Calculations on a neutral O interstitial in Y6PtIn2 [P-62m] (27-atom cell) with PBEsol yield a D(E) averaged from about 0.4 eV below to about 0.4 eV above E_F of 1.171 states/eV per atom.
With MACE-MPA-0 (machine-learned potential), we obtain for FePtNi3 [#8] a cell volume per atom of 12.4 A^3/atom.
Calculations on Sb_Te in Pb3S2Te [#2] (1 in every 4 substituted) with SCAN+rVV10 (remark: doubtful: it includes the strain energy of another functional's geometry) yield a substitutional energy of 1.31 eV.
With r²SCAN, we obtain for neutral Va_Co in CaCoPdGe2 [#119] (25-atom supercell, elemental reference states) (remark: doubtful) an E_form of 0.64 eV.
With r2SCAN+D3(BJ), we obtain for P_Se (site 2 of 2) in ordered BaS0.2Se0.8 [#71] (1 in every 20 substituted) a total spin magnetic moment of the cell of 1 Bohr magnetons and a max. atomic spin moment m_s of 0.705 Bohr magnetons.
Calculations on the (010) surface of ScPt2Si [Cmcm] (14.6 Å film) with vdW-DF-cx yield an electron work function of 3.22 eV.
Calculations on Na2ThAs2 [P-3m1] with HSE06 yield a computed max. energy gap near E_F of 1.790 eV and a computed occupied-unoccupied gap of 1.790 eV.
Calculations on Nb4CrN5 [#87] with r2SCAN+rVV10 yield a magnetic moment of 0.27 μB per atom.
With PBEsol, we obtain for a neutral Pd vacancy in MnPt4PdAs [P4/mmm] (28-atom cell) a D(E) averaged from about 0.4 eV below to about 0.4 eV above E_F of 0.442 states/eV per atom, a spin polarisation near the Fermi level of 37.76 %, a total spin magnetic moment of the cell of 17.78 Bohr magnetons and a max. atomic spin moment m_s of 3.928 Bohr magnetons.
Calculations on WNiAl2 [#225] with SCAN+rVV10 yield a D(E) averaged from about 0.4 eV below to about 0.4 eV above E_F of 0.767 states/eV per atom.
With AM05, we obtain for Cs2CuAuI6 [#139] a computed max. energy gap near E_F of 1.436 eV and a computed occupied-unoccupied gap of 0.669 eV.
Calculations on Te substituting for S (site 4 of 7) in Mg2Zn6S7Se [P3m1] (1 in 21) with r2SCAN+rVV10 yield a computed max. energy gap near E_F of 2.225 eV and a computed occupied-unoccupied gap of 2.225 eV.
With r²SCAN, we obtain for a (001)-oriented Al2O3 surface [#15] (11.6 Å thin film) a computed energy gap of 4.51 eV. In the lab, bulk Al2O3 (alpha (corundum), R-3c) shows an optical gap of 8.7 eV (optical absorption).
With r²SCAN, we obtain for the (110) surface of Hf2ZrC3 [I4/mmm] (4.6 Å film) (remark: doubtful) an electron work function of 3.05 eV.
Calculations on the (001) surface of ScGe3 [Cmcm] (3.8 Å film) with LDA yield an electron work function of 4.25 eV.
Calculations on Hf3CoSi3 [#12] with MACE-MPA-0 (machine-learned potential) yield a bulk elastic modulus of 162 GPa.